{"compound": "Sc6IrO12", "space_group": "R-3", "method": "PBEsol", "V/N [Å³/atom]": 11.2}
{"compound": "InGaAl4Sb4As2", "space_group": "Cm", "method": "r2SCAN", "V/N [Å³/atom]": 28.1}
{"compound": "rutile titanium(IV) oxide", "method": "r²SCAN+D3(BJ)", "V/N [Å³/atom]": 10.3, "expt.": "volume = 10.40 Å³/atom (diffraction)"}
{"compound": "YNb2B6", "space_group": "P6/mmm", "method": "PBEsol", "V/N [Å³/atom]": 9.8}